At the vdW-DF2 level, a (0001) film of NbSi2 (about 13 Å thick, with Mo for the outermost Nb) shows a density of states within about 0.2 eV of the Fermi energy of 0.534 states/eV per atom.
According to r2SCAN, S4SnTi (P2/m) (remark: doubtful: it includes the strain energy of another functional's geometry) has an E_f of -0.94 eV atom⁻¹.
According to PBE, the (10-10) surface of Pt2Al3 (P-3m1) (7.3 Å film) has an E_surf of 1.81 J/m2.
According to HSE06, a sheet of AlCl3 (C2/m) (1 layer) (remark: doubtful: the step to a band edge, which was taken from another method's bands, may not hold here) has a calculated bandgap of 6.99 eV.
At the LAK level, a (110)-cut slab of cadmium sulphide (≈10-Å-thick layer) shows an electron affinity of 4.09 eV.
According to LDA, a sheet of AgP2BiSe6 (R-3) (3 layers) (remark: doubtful) has a VBM depth below vacuum of 5.78 eV.
At the PBEsol level, the Ge2PbSi (11-20) surface (P3m1) (film thickness 4.2 Å) shows a nearest-neighbor distance averaged over all atoms of 2.440 Å, a slab thickness between the outermost nuclei of 2.803 Å and a minimum interatomic distance of 2.351 Å.
According to PBEsol, P on the S site (site 3 of 5) in S5SeZn6 (P3m1) (1-in-20 replacement) has a length of lattice vector a of 3.811 Å, a length of lattice vector c of 18.84 Å, a mean dopant-site bond length (CN = 4) of 2.288 Å and a change in cell volume per atom of 0.300 %.
According to PET-OMat-S (machine-learned potential), GaPb2Sn2 (P2/c) has a volume per atom of 28.6 Å³/atom.
At the LDA level, Mn on the Cu site (site 2 of 2) in CdCu2Se4Si (I-4) (x_Mn = 25%) shows a total spin moment m_s of the cell of 4.094 Bohr magnetons and a highest spin moment of any atom of 3.831 Bohr magnetons.
According to PBE, the wurtzite aluminum nitride (10-10) surface (P63mc) (film thickness 8.1 Å) has a VBM depth below vacuum of 5.61 eV. When AlN (P63mc) is measured, the ionisation energy is 9.5 eV (air-exposed epitaxial film, unchanged after sputter and anneal, synchrotron ARUPS).
At the PET-OMAD-S (machine-learned potential) level, a sheet of InSb3Se4TeS shows an E_f of -0.24 eV atom⁻¹.
At the PBEsol level, yttrium niobate (P2/c) shows an E_f of -3.30 eV atom⁻¹.
At the SevenNet-0 (machine-learned potential) level, Fe6Mn (C2/m) shows a bulk modulus B_0 of 128 GPa.
At the PW91 level, a sheet of PbSi3C3Sn (remark: doubtful) shows a WF of 4.64 eV.
At the r2SCAN+rVV10 level, MoS2Se2W (Cm) shows a calculated bandgap of 0.90 eV. Experiment gives MoS2Se2W (alloy, P63/mmc) an optical gap of 1.74 eV (nanostructure, UV-Vis absorbance).
According to PBEsol, the Si2TiZr (010) surface (P21/m) (film thickness 7.4 Å) has a WF of 3.76 eV.
According to PBE, cubic perovskite yttrium orthoaluminate (Pm-3m) has a calculated bandgap of 2.85 eV.
According to PBE+D3(BJ), tungsten sulfoselenide (C2/m) has a length of lattice vector a of 25.64 Å, a unit-cell parameter b of 3.216 Å and a length of lattice vector c of 5.557 Å.
According to PBE+D3(BJ), a two-dimensional structure of In2SSe (Cm) (2-layer stack) (remark: doubtful) has a VBM depth below vacuum of 5.91 eV.
At the r2SCAN+D3(BJ) level, a neutral Sb-site vacancy (next to 4 Se and 2 Te) in BiSb3Se3Te3 (P1) (cell size N_atoms = 30) shows an avg. 1NN radial relaxation around the defect (+ outward, − inward) of 0.099 Å and a maximum host-atom displacement Δr_max of 0.558 Å.
At the PBEsol level, the CoNiSi4 (101) surface (P4/mmm) (film thickness 9.2 Å) shows an E_surf of 1.52 J/m2.
At the PBEsol level, In6AsSb5 (Cm) shows a calculated bandgap of 0.00 eV.
At the PBEsol level, anatase hafnia (I41/amd) shows a calculated largest eigenvalue gap in the neighborhood of the Fermi level of 4.379 eV and a calculated ε(lowest unoccupied) − ε(highest occupied) of 4.379 eV. When HfO2 (phase not stated) is measured, the band gap is 5.8 eV.